According to r2SCAN, VNO in I41md has a ΔEf of -1.52 eV per atom.

According to r2SCAN, BeZn₅SSe₅ in Pm, monoclinic (at a pressure of 1.5 GPa) has a calculated VBM–CBM gap of 2.27 eV.

At the DD-r2SCANH level, wurtzite AlN in P63mc (-1% uniaxial strain along [0001]) shows a calculated minimum direct band gap of 6.543 eV. Experimentally, unstrained AlN (P63mc) has a band gap of 6.28 eV.

According to PET-OMat-S (machine-learned potential), Hf2GaN in P63/mmc (+1% uniaxial strain along [1-100]) has a lowest q = 0 optical phonon frequency ν_opt (minus sign if imaginary) of 54.90 1/cm.

According to r2SCAN, α-WO₃ in P4/ncc, tetragonal (remark: without LO-TO splitting) has a highest optical phonon frequency at Γ of 1078 1/cm.

At the HSE06 level, ordered Cs₁.₅Rb₀.₅Te in P4̄m2, tetragonal ((001) in-plane biaxial strain of +0.75%) (remark: without LO-TO splitting) shows a highest optical phonon frequency at Γ of 75 1/cm.

According to SCAN+rVV10, the La-Zn-In compound La₃ZnIn₂ in P4/mmm, tetragonal has an atomic volume of 28.9 A^3/atom.

According to SevenNet-0 (machine-learned potential), the Fe-Pt-Ni compound FePtNi₁₀ in C2/m, monoclinic (uniaxial ε_[010] = -2.4%, ε⊥ = 0) (remark: without LO-TO splitting) has a highest optical phonon frequency at Γ of 310 1/cm.

According to LDA, CdPbSSe in P-6m2 has a B0 of 71 GPa.

At the r2SCAN level, rubidium calcium chloride (Rb₂CaCl₄) in I4/mmm, tetragonal (remark: without LO-TO splitting) shows a highest optical phonon frequency at Γ of 303 1/cm.

According to r2SCAN, HfTiTaPd in P4mm has a density ρ of 12.09 g/cm^3, a mean nearest-neighbour distance of 2.809 Å, a lattice parameter along the a axis of 3.230 Å, a c lattice constant of 6.762 Å and an average nearest-neighbor distance at the 14-coordinate Ta site of 3.042 Å.

At the optPBE-vdW level, PdAuO2 in P63/mmc shows a DOS within ~0.2 eV of EF of 0.728 states/eV per atom.

According to r2SCAN+D3(BJ), ordered Mg₀.₅Hg₀.₅S in P3m1, trigonal (+0.75% [11̄00] uniaxial strain) has a calculated VBM–CBM gap of 0.95 eV.

At the LDA (VWN) level, PdTeO₃ in P2₁/m, monoclinic shows a hole effective mass (harmonic mean over directions) of 1.512 m_0.

At the PBEsol level, Tl₂HSCl in P4mm, tetragonal (remark: doubtful) shows a relative permittivity εr (electronic contribution, averaged over directions) of 6.718.

At the RPA@r2SCAN level, the Al-Cu compound AlCu in I4₁/amd, tetragonal shows a ΔEf of -0.11 eV per atom. Experimentally, AlCu (η2, C2/m) has a formation enthalpy of -39.9 kJ/mol.

At the HISS level, wurtzite-kesterite Ag₂ZnSiS₄ (-3% [001] uniaxial strain) shows an atomic volume of 20.7 A^3/atom.

According to HSE06, niobium nitride (Nb₄N₅) in I4/m, tetragonal ((001) in-plane biaxial strain of +0.8%) has an atomic volume of 11.2 A^3/atom. Experimentally, unstrained Nb4N5 (I4/m) has a volume of 11.28 Å³/atom (diffraction).

At the HSE06 level, MgHg₅SSe₅ in Cm, monoclinic shows a calculated VBM–CBM gap of 0.58 eV.

According to r2SCAN, ScInSe2 in Amm2 has a B0 of 52 GPa.

At the HSE06+D3 level, BaSb2O4 in R-3m shows a calculated minimum direct band gap of 3.508 eV.

According to PET-OMat-S (machine-learned potential), alpha-TiPt has a lowest q = 0 optical phonon frequency ν_opt (minus sign if imaginary) of 65.30 1/cm.

According to HSE06, the Ir-Co-Zn-Ga compound IrCoZnGa in F4̄3m, cubic has a ΔEf of -0.24 eV per atom.

According to PBEsol, magnesium molybdenum sulfide (MgMo₂S₄) in Fd3̄m, cubic has a DOS within ~0.4 eV of EF of 0.983 states/eV per atom, a GH of 9.63 GPa, a Young's modulus E in the Hill approximation of 28.07 GPa, an elastic stiffness c11 of 117.1 GPa, an elastic stiffness c12 of 105.8 GPa and an elastic stiffness c44 of 13.71 GPa.

According to PET-OMAD-S (machine-learned potential), α-SrSiO3 in C2/c (+1.6% biaxial strain in the (100) plane, other dimensions held) (remark: without LO-TO splitting) has a highest optical phonon frequency at Γ of 1090 1/cm.

According to SevenNet-l3i5 (machine-learned potential), Rb₂MnGeS₄ in I4̄2m, tetragonal (cell parameters taken from Rb₂MnSnS₄) has a Γ-point frequency of the computational cell's topmost phonon branch of 361.8 1/cm.

At the rVV10 level, hafnium telluride (HfTe₂) in R3̄m, rhombohedral shows a lowest q = 0 optical phonon frequency ν_opt (minus sign if imaginary) of 17.52 1/cm.

At the PBEsol level, In5P4Sb in I-4m2 (-3% biaxial strain in the (001) plane) shows an atomic volume of 26.3 A^3/atom.

According to PBEsol, ordered HfSi₀.₅Ge₀.₅ in Amm2, orthorhombic has a ΔEf of -0.79 eV per atom.

According to r2SCAN, K₄PtP₂S₈ in P1̄, triclinic has a lowest q = 0 optical phonon frequency ν_opt (minus sign if imaginary) of 40.44 1/cm.

According to PET-MAD-S 1.6 (machine-learned potential), BaCaF₂Br₂ in P4mm, tetragonal has a ΔEf of -3.40 eV per atom.

According to LDA, 1T-TiSe₂ (+2.4% [112̄0] uniaxial strain) has an atomic volume of 20.0 A^3/atom. Experiment gives unstrained TiSe2 (P-3m1) a volume of 21.60 Å³/atom (diffraction).